AlHf$_{3}$O$_{12}$Sc$_{3}$ [R3] | GGA-PBE | atomic volume 11.3 Å^3/atom
thallium arsenic selenide (Tl$_{3}$AsSe$_{3}$) [R3m] | GGA-PBE | atomic volume 37.6 Å^3/atom
NpNi4Zn [F-43m] | r²SCAN | atomic volume 13.4 Å^3/atom
Bi$_{8}$K$_{3}$ [P$\bar{4}$m2] | r²SCAN | atomic volume 38.3 Å^3/atom
Al$_{2}$H$_{3}$Rb$_{2}$ [C2/m] | r²SCAN | atomic volume 25.4 Å^3/atom
CsO$_{4}$TlW [Pnma] | HSEsol | atomic volume 21.7 Å^3/atom
HfN$_{8}$P$_{2}$Th$_{2}$Zn [P1] | GGA-PBEsol | atomic volume 13.4 Å^3/atom
HfZr2VAl3 [P-6m2], no spin | r²SCAN | atomic volume 18.1 Å^3/atom
Fe5O6 [C2/m] | r2SCAN+U | atomic volume 10.7 Å^3/atom
Cl$_{4}$I$_{2}$Mn [I$\bar{4}$] | r2SCAN+U | atomic volume 57.3 Å^3/atom
potassium calcium carbonate fluoride (KCa(CO$_{3}$)F) [P$\bar{6}$m2] | r²SCAN | atomic volume 14.2 Å^3/atom; vs observed: volume 14.32 Å³/atom (293 K, diffraction)
MoFeO4 [P-1, No. 2] | r2SCAN+U | atomic volume 11.2 Å^3/atom
Na$_{4}$Se$_{4}$Ti [P$\bar{4}$2$_{1}$c] | r²SCAN | atomic volume 26.0 Å^3/atom; vs observed: Na4Se4Ti (C2/c): volume 25.60 Å³/atom (diffraction)
Co$_{2}$LaO$_{6}$Y [Cm] | r2SCAN+U | atomic volume 10.7 Å^3/atom
CoLi$_{4}$O$_{4}$ [Cmcm] | HSE | atomic volume 9.6 Å^3/atom
HfTaTe [P4/nmm] | GGA-PBE | atomic volume 24.1 Å^3/atom